First-principles data

compound & symmetry & system & method & remark & result & lab value \\
\hline
BiCuOTe(102) & P4/nmm & - & the study of adsorption in BEEF-vdW (on RPBE's structures) & - & standard deviation of the hydrogen adsorption energy over the BEEF-vdW ensemble 0.10 eV; BEEF-vdW ensemble spread in ΔE_ads(CH3) 0.15 eV; Bayesian error estimate (BEEF-vdW) for the difference in hydrogen and CH3 adsorption energies 0.15 eV & - \\
SnMo6S8 Chevrel phase & - & - & DFT-r2SCAN & - & heat of formation -0.8 eV/atom & - \\
BaB2O4 & Pbcn & - & DFT-HSE06 & - & calculated band gap E_g 6.5 eV & BaB2O4 (R3c): band gap 6.2 eV (direct) \\
CrB-type ThIr & - & - & RPA on RPBE's orbitals, for r²SCAN's lowest face & - & surface energy γ (RPA) 1.40 J/m² & - \\
MgCd2ZnTe4 & I-4 & - & HSE06+D3 & - & average volume per atom 32 Å³ per atom & - \\
Sr2AuGe2 & C2/m & interstitial F & DFT-r2SCAN & - & interstitial fluorine binding energy 5.05 eV; volume occupied by a single inserted F atom 4.0 Å3; change in the cell's net magnetic moment due to a single fluorine interstitial 0.00 μB & - \\
PrB12 & Fm-3m & - & DFT-r2SCAN & 4f moments left out & net magnetic moment μ 0.0 Bohr magnetons per atom & - \\
V5GeSi2(111) & Fmmm & - & DFT-r2SCAN & on (111), next to V & r2SCAN dissociative adsorption energy of H2 (adjacent fragments) -0.99 eV & - \\
Nd4O4Se3 & Amm2 & - & DFT-r2SCAN & - & heat of formation -3.0 eV/atom & - \\
ErTiO3Cl & C2/m & - & the study of doping limits (r²SCAN, against HSE06's band edges) & - & n-type doping limit (E_CBM − E_F) -0.21 eV; p-type pinning level E_pin − E_VBM 1.37 eV & - \\
Ag16PdTa15O48 & R-3 & (01-12) surface & DFT-r2SCAN & perhaps lowered by a distortion & surface energy σ 1.1 J/m² & - \\
Cs2Gd6N2Te7 & C2/m & - & r²SCAN+rVV10 & - & shear elastic modulus 17 GPa; elastic modulus (E) 43 GPa & - \\
Rh16W7MoO48 & Fmmm & - & DFT-HSE06 & - & calculated band gap E_g 1.1 eV & - \\
SrCuF4 & I4/mcm & - & DFT-r2SCAN & - & average volume per atom 14 Å³ per atom & volume 14.16 Å³/atom (diffraction) \\
γ-BaAlF5 & P21 & - & DFT-r2SCAN & - & net magnetic moment μ 0.0 Bohr magnetons per atom & - \\
zinc-blende AlAs & F-43m & - & G0W0 with spin-orbit coupling & - & calculated band gap E_g 2.3 eV & band gap 2.16 eV (approximate) \\
SrIr2Ge2(001) & I4/mmm & - & DFT-r2SCAN & - & ΔE_H* (r2SCAN) 0.00 eV & - \\
ErCu4Ag(331) & F-43m & - & r²SCAN+rVV10 & - & surface energy σ 1.9 J/m² & - \\
CdAlBiTe & R3m & - & evGW0 from r²SCAN & - & minimum direct band gap (evGW0) 0.85 eV & - \\
SrCuSF & P4/nmm & - & DD-r²SCANH with spin-orbit coupling & - & calculated band gap E_g 3.6 eV & band gap 3.1 eV \\
Bi2AsSe & R-3m & (01-15) surface & r²SCAN+rVV10 & perhaps lowered by a distortion & surface energy σ 0.3 J/m² & - \\
UAl2Ge(111) & P4/mmm & - & DFT-r2SCAN & - & surface energy σ 1.3 J/m² & - \\
InSbTe3 & R3m & - & HSE06 with spin-orbit coupling & - & calculated band gap E_g 0.1 eV & - \\
CaLu16O24 & R3 & non-spin-polarized & DFT-r2SCAN & - & D_calc 9.38 g cm⁻³; atomization energy per atom 7.08 eV/atom & - \\
Bi4Ge5IrO18 & Pm & - & DFT-r2SCAN & - & average volume per atom 15 Å³ per atom & - \\
Ag2HgGeTe3S(001) & Cm & - & r²SCAN+rVV10 & - & surface energy σ 0.4 J/m² & - \\
Ta4C2N & R-3m & neutral Ta monovacancy & r²SCAN with the RPA's correction & - & RPA-corrected E_vac (least electronegative species) 1.91 eV & - \\
Mn3Si & Fm-3m & - & DFT-r2SCAN & - & D_calc 7.12 g cm⁻³; formation energy ΔE_cp relative to the most competing phases 80 meV atom⁻¹; atomization energy per atom 3.79 eV/atom; DOS(E_F) 0.52 per eV per atom & density 6.6 g/cm³ (cubic, theoretical density) \\
Ga12Al3BiP16 & I-43m & start: r²SCAN & GW (G0W0@r²SCAN) & - & calculated band gap E_g 1.1 eV & - \\
Mn4FeGa & Immm & - & r²SCAN+rVV10 & - & calculated band gap E_g 0.0 eV & - \\
Co2Mn3O8 & Pmn21 & - & DFT-HSE06 & - & calculated direct gap E_g^dir 2.29 eV & - \\
K2Ag2ZrSe4 & C222 & - & r²SCAN+rVV10 & - & net magnetic moment μ 0.0 Bohr magnetons per atom & - \\